Calculated properties

formula & space group & case & functional & remark & cell volume per atom [Å³/atom] & measured \\
\hline
MoPd & Pmma & - & rVV10 & - & 15.7 & - \\
La2InCuSi2 & P-6m2 & - & PET-OMat-S (machine-learned potential) & - & 23.5 & - \\
HfSrF6 & Fm-3m, No. 225 & - & DFT-r2SCAN & - & 21.6 & HfSrF6 (P21/c): volume 15.94 Å³/atom (293 K, diffraction) \\
Cs2AuCl & Cmcm & +1.2% biaxial strain in the (001) plane & DFT-r2SCAN & - & 42.7 & - \\
ordered Rb0.5Na0.5LiSe & P4mm, No. 99 & - & DFT (LDA) & - & 22.9 & - \\
CaKSb & P6_3/mmc, No. 194 & - & PET-OMAD-S (machine-learned potential) & - & 30.7 & - \\
Ir2Nb3Zr3 & R32, No. 155 & - & MACE-MPA-0 (machine-learned potential) & - & 18.6 & - \\
MnFeNb2 & Fm-3m, No. 225 & - & DFT-HSE06 & doubtful & 16.4 & - \\
GaZnZr & C2/m, No. 12 & - & SevenNet-0 (machine-learned potential) & - & 17.5 & - \\
Pd5Mg & Cmmm, No. 65 & - & DFT (LDA) & - & 14.3 & - \\
Zn2Pd3CdMg2 & Immm, No. 71 & - & vdW-DF3-opt1 & - & 15.4 & - \\
zinc-blende indium antimonide & F-43m, No. 216 & +3% biaxial strain in the (111) plane & DFT-PBEsol & - & 36.1 & unstrained InSb (F-43m): volume 33.85 Å³/atom (diffraction) \\